{"formula": "CrCaCl5", "sg": "C2/c, no. 15", "case": "NM calculation", "xc": "DFT (PBEsol)", "lattice parameter along the a axis [Å]": 10.50, "length of lattice vector b [Å]": 7.557, "c [Å]": 8.818, "ρ_calc [g/cc]": 2.757, "mean NN distance [Å]": 2.346}
{"formula": "TiTaRu2", "sg": "P4/mmm", "case": "-0.5% uniaxial strain along [001]", "xc": "DFT (PBEsol)", "lattice parameter along the a axis [Å]": 3.080, "c [Å]": 6.223, "ρ_calc [g/cc]": 12.12, "mean NN distance [Å]": 2.661, "d_min(Ti–first shell) [Å]": 2.644, "longest Ti bond length in the first coordination shell [Å]": 2.644}
{"formula": "Ni3Ga", "sg": "Pm-3m", "xc": "DFT (PBEsol)", "lattice parameter along the a axis [Å]": 3.530, "ρ_calc [g/cc]": 9.276, "mean NN distance [Å]": 2.496, "experiment": "a = 3.585 Å (AuCu3 type)"}
{"formula": "HfTi3Si8", "sg": "C222", "case": "+2% biaxial strain in the (001) plane", "xc": "DFT (LDA)", "lattice parameter along the a axis [Å]": 8.400, "length of lattice vector b [Å]": 8.714, "c [Å]": 4.760, "ρ_calc [g/cc]": 5.211, "mean NN distance [Å]": 2.553, "d_min(Si–first shell) [Å]": 2.523}
{"formula": "In3P2As", "sg": "Imm2", "xc": "DFT (PBE)", "lattice parameter along the a axis [Å]": 4.269, "length of lattice vector b [Å]": 12.80, "c [Å]": 6.029, "ρ_calc [g/cc]": 4.852, "mean NN distance [Å]": 2.595}
{"formula": "CuTaS3", "sg": "Pnma", "case": "-2% biaxial strain in the (001) plane", "xc": "DFT (PBEsol)", "lattice parameter along the a axis [Å]": 9.202, "length of lattice vector b [Å]": 3.404, "c [Å]": 11.90, "ρ_calc [g/cc]": 6.068, "mean NN distance [Å]": 2.263, "d_min(Ta–first shell) [Å]": 2.300, "experiment": "CuTaS3 (Pnma): a = 9.49, b = 3.53, c = 11.82 Å (diffraction, on the paper's own axes)"}
{"formula": "NiVP", "sg": "F-43m, no. 216", "xc": "DFT (PBEsol)", "lattice parameter along the a axis [Å]": 5.378, "ρ_calc [g/cc]": 6.005, "mean NN distance [Å]": 2.329, "d_min(Ni–first shell) [Å]": 2.329, "longest Ni bond length in the first coordination shell [Å]": 2.329}
{"formula": "four-layer hexagonal barium ruthenium trioxide", "case": "under biaxial strain of -1.5% in the (0001) plane", "xc": "DFT (PBEsol)", "lattice parameter along the a axis [Å]": 5.618, "c [Å]": 9.544, "ρ_calc [g/cc]": 7.293, "mean NN distance [Å]": 2.145, "d_min(O–first shell) [Å]": 1.973, "longest O bond length in the first coordination shell [Å]": 1.988, "experiment": "unstrained BaRuO3 (4H, P63/mmc): a = 5.729, c = 9.5 Å"}
{"formula": "Mo2Zr2C3Si", "sg": "P6_3mc, no. 186", "case": "-2% uniaxial deformation along [0001]", "xc": "DFT (r2SCAN)", "lattice parameter along the a axis [Å]": 3.225, "c [Å]": 22.69, "ρ_calc [g/cc]": 7.124, "mean NN distance [Å]": 2.259, "d_min(Si–first shell) [Å]": 2.557, "longest Si bond length in the first coordination shell [Å]": 2.787}
{"formula": "iron monosulfide (FeS)", "sg": "P6_3/mmc, no. 194", "xc": "DFT (PBE)", "lattice parameter along the a axis [Å]": 3.333, "c [Å]": 5.098, "ρ_calc [g/cc]": 5.953, "mean NN distance [Å]": 2.308, "experiment": "a = 3.43, c = 5.68 Å (diffraction); FeS (hexagonal): density = 4.84 g/cm³"}
{"formula": "Ni4Sm3Ge4", "sg": "I-43m, no. 217", "xc": "DFT (PBE)", "lattice parameter along the a axis [Å]": 7.364}
{"formula": "GaTh", "sg": "Pnma, no. 62", "case": "+1.5% uniaxial deformation along [001]", "xc": "DFT (r2SCAN)", "lattice parameter along the a axis [Å]": 16.34, "length of lattice vector b [Å]": 4.113, "c [Å]": 6.163, "ρ_calc [g/cc]": 9.679, "mean NN distance [Å]": 2.874, "d_min(Th–first shell) [Å]": 3.124, "experiment": "GaTh (Pnma): a = 16.346, b = 4.136, c = 6.053 Å (diffraction, on the paper's own axes)"}
{"formula": "NiNa2O2", "sg": "P-3m1, no. 164", "xc": "DFT (PBEsol)", "lattice parameter along the a axis [Å]": 3.068, "c [Å]": 8.327, "ρ_calc [g/cc]": 3.344, "mean NN distance [Å]": 2.117, "minimum nearest-neighbour distance for Ni [Å]": 2.027}
{"formula": "InGa2BAs4", "sg": "Pm, no. 6", "xc": "DFT (r2SCAN)", "lattice parameter along the a axis [Å]": 6.521, "length of lattice vector b [Å]": 3.900, "c [Å]": 6.814, "ρ_calc [g/cc]": 5.412, "mean NN distance [Å]": 2.300, "β (conventional cell) [°]": 90.17}
{"formula": "ZrHf2S2Se4", "sg": "Cm, no. 8", "case": "under an applied pressure of 2 GPa", "xc": "r2SCAN+D3(BJ)", "lattice parameter along the a axis [Å]": 13.39, "length of lattice vector b [Å]": 3.685, "c [Å]": 8.672, "ρ_calc [g/cc]": 6.629, "mean NN distance [Å]": 2.581, "d_min(Zr–first shell) [Å]": 2.543}
{"formula": "Ru10CrHf5B4", "sg": "P4/m, no. 83", "xc": "DFT (PBE)", "lattice parameter along the a axis [Å]": 9.396, "c [Å]": 3.088}